Simulation summary

[r2SCAN] In3Ga2As2Sb3 in R3m, (11-20) surface, 6.6 Å film: surface energy = 0.53 J/m²
[r2SCAN] Nb3VRh4In2 in Amm2: mean distance from Nb to its 8 nearest neighbours = 2.731 Å
[HSE06] Sc2Zn in I4/mmm, (100) facet, 6.5 Å film: density of states within about 0.2 eV of the Fermi level = 0.842 states/eV per atom
[r2SCAN] Ag5Cu4 in R3, Li_Ag center (site 1 of 3), 1 in 20: substitution energy = -0.44 eV
[PBEsol] CaRuFeP2 in I-4m2, As_P center, 1 in 10: substitution energy = 0.89 eV
[vdW-DF3-opt1] MgZn2Se3 in I-4m2, (100) facet, 4.0 Å film: ionization potential = 6.14 eV
[HSE06] BaMg2InGa in I4mm, neutral Mg vacancy, 25-atom cell, from the pure elements (remark: doubtful: it includes the strain energy of another functional's geometry): formation energy = 1.58 eV
[PBEsol] BaYPd2Ga2 in P-3m1: lowest optical phonon at the zone centre (negative if imaginary) = 54.10 cm⁻¹
[HSE06] Nb6WPt in I4/mmm, (100) surface, 11.4 Å film: density of states within about 0.2 eV of the Fermi level = 0.717 states/eV per atom
[TASK] BaPdZnAl in R3m: density of states within about 0.2 eV of the Fermi level = 0.435 states/eV per atom, mean Fermi velocity = 6.602 10⁵ m/s
[HSE06] Ti3Nb2Ru5 in P4/mmm, (101) facet, 9.0 Å film: density of states within about 0.2 eV of the Fermi level = 0.462 states/eV per atom
[r2SCAN] WSn3S4Se4 in R3m: density of states within about 0.4 eV of the Fermi level = 0.400 states/eV per atom
[PBEsol] Ag3PSe4 in Pmn21, Bi_Ag center (site 2 of 2), 1 in 12: substitution energy = 0.40 eV
[r2SCAN+SOC] NiAs-type scandium monotelluride in P63/mmc, Mo_Sc center, 1 in 24 (remark: doubtful: it includes the strain energy of another functional's geometry): substitution energy = 3.71 eV
[r2SCAN] MoRu5 in Amm2: density of states within about 0.4 eV of the Fermi level = 0.839 states/eV per atom
[r2SCAN] Ca4YSe5 in I4/mmm: volume = 25.5 Å³ per atom
[HSE06] Ga4NP2As in P3m1, (11-20) surface, 9.3 Å film (remark: doubtful: it includes the strain energy of another functional's geometry): surface energy = 0.22 J/m²
[r2SCAN] Sr5Ge3 in I4/mcm, In_Ge center (8-fold site), 1 in 12: lattice constant a = 8.180 Å, lattice constant c = 15.98 Å, mean distance from the doped site to its 8 nearest neighbours = 3.584 Å, change in volume per atom = 1.662 %
[PBEsol] TiNbNi2Zn2, thin film exposing the (10-10) face, about 15 Å thick, with Pt for the outermost Ni: work function = 5.01 eV
[r2SCAN] VMo11 in Immm: volume = 15.4 Å³ per atom
[GW (G0W0@r2SCAN)] Sr2CrNbO6 in C2/m (remark: not the ground state): calculated widest gap near the Fermi level = 2.603 eV, calculated gap between filled and empty levels = 2.603 eV [experiment: Sr2CrNbO6 (Fm-3m): band gap = 2.36 eV (diffuse reflectance)]
[PBEsol+D3(BJ)] InGaS3 in Cmc21: hole mass (harmonic mean over directions) = 0.775 m_e
[MS0] Au3Ag in P63/mmc: formation energy = -0.04 eV per atom
[r2SCAN] ordered In0.25Al0.75Sb0.75As0.25 in P1: formation energy = -0.31 eV per atom